DFT-LDA predicts that CaGe3S4 (space group Pm, No. 6) has a Hill-averaged Poisson ratio of 0.238.
DFT-LDA predicts that Rh4MgSr (space group F-43m, No. 216) has a Hill-averaged Poisson ratio of 0.374.
HSE06 hybrid DFT gives Y6Al2O (space group Fm-3m) a Hill-averaged Poisson ratio of 0.240.
vdW-DF-cx gives rock-salt titanium(III) nitride (space group Fm-3m, No. 225) a Hill-averaged Poisson ratio of 0.224, a longitudinal sound speed in the polycrystalline material of 10.17 km s⁻¹, an isotropic aggregate VS of 6.064 km s⁻¹ and a Debye temperature from elastic wave velocities of 945.5 K. When it is measured, the Poisson's ratio is 0.22, the longitudinal speed of sound is 9.4 km/s (Brillouin scattering), the transverse speed of sound is 5.72 km/s (Brillouin scattering) and the Debye temperature is 636 K (B1, calorimetric, computed per mole of metal atoms, not per mole of all atoms, low-temperature specific heat).
AM05 predicts that PtCa3Sr (space group Pm-3m, No. 221) has a Hill-averaged Poisson ratio of 0.258.
PET-MAD-S 1.6 (machine-learned potential) predicts that Sc6Ge2N (space group Fm-3m, No. 225) has a Hill-averaged Poisson ratio of 0.328, a longitudinal sound speed in the polycrystalline material of 5.635 km s⁻¹, an isotropic aggregate VS of 2.852 km s⁻¹ and a Debye temperature from elastic wave velocities of 360.3 K.
r2SCAN meta-GGA gives EuCuGa2 (space group Cmcm) a Hill-averaged Poisson ratio of 0.279, a longitudinal sound speed in the polycrystalline material of 3.728 km s⁻¹, an isotropic aggregate VS of 2.063 km s⁻¹ and a Debye temperature from elastic wave velocities of 253.7 K.
r2SCAN meta-GGA predicts that B2 AlPt (space group Pm-3m, No. 221) has a Hill-averaged Poisson ratio of 0.415.
DFT (PBEsol) predicts that manganese fluorotitanate (space group Fm-3m, No. 225) has a Hill-averaged Poisson ratio of 0.337, a longitudinal sound speed in the polycrystalline material of 6.414 km s⁻¹, an isotropic aggregate VS of 3.184 km s⁻¹ and a Debye temperature from elastic wave velocities of 427.4 K.
DFT (PBEsol) predicts that IrFeV6 (space group Pm-3, No. 200) has a Hill-averaged Poisson ratio of 0.288, a longitudinal sound speed in the polycrystalline material of 6.725 km s⁻¹, an isotropic aggregate VS of 3.672 km s⁻¹ and a Debye temperature from elastic wave velocities of 522.8 K.
HSE06 hybrid DFT gives V2ZrCrN4 (space group Pmmm) a Hill-averaged Poisson ratio of 0.211, a longitudinal sound speed in the polycrystalline material of 9.095 km s⁻¹, an isotropic aggregate VS of 5.503 km s⁻¹ and a Debye temperature from elastic wave velocities of 841.3 K.
HSE06 hybrid DFT predicts that NbCrSr2O6 (space group Fm-3m, No. 225) (remark: not the ground state) has a Hill-averaged Poisson ratio of 0.243, a longitudinal sound speed in the polycrystalline material of 7.668 km s⁻¹, an isotropic aggregate VS of 4.465 km s⁻¹ and a Debye temperature from elastic wave velocities of 640.6 K.
DFT (PBEsol) gives face-centered cubic platinum a Hill-averaged Poisson ratio of 0.394, a longitudinal sound speed in the polycrystalline material of 4.186 km s⁻¹, an isotropic aggregate VS of 1.750 km s⁻¹ and a Debye temperature from elastic wave velocities of 238.9 K. Measurements on Pt (Fm-3m) find a Poisson's ratio of 0.393, a longitudinal speed of sound of 4.15 km/s, a transverse speed of sound of 1730 m/s (293 K) and a Debye temperature of 240 K (calorimetric, low-temperature limit).
DFT-LDA predicts that Pt3Pd3Cr2 (space group Fmmm, No. 69) has a Hill-averaged Poisson ratio of 0.310, a longitudinal sound speed in the polycrystalline material of 5.184 km s⁻¹, an isotropic aggregate VS of 2.721 km s⁻¹ and a Debye temperature from elastic wave velocities of 377.3 K.
r2SCAN+D3(BJ) predicts that Ga2Se5 (space group C2/m, No. 12) (remark: doubtful) has a Hill-averaged Poisson ratio of 0.222.
DFT (PBEsol) gives VCr3Ru4 (space group Im-3m) a Hill-averaged Poisson ratio of 0.361, a longitudinal sound speed in the polycrystalline material of 6.106 km s⁻¹, an isotropic aggregate VS of 2.844 km s⁻¹ and a Debye temperature from elastic wave velocities of 406.9 K.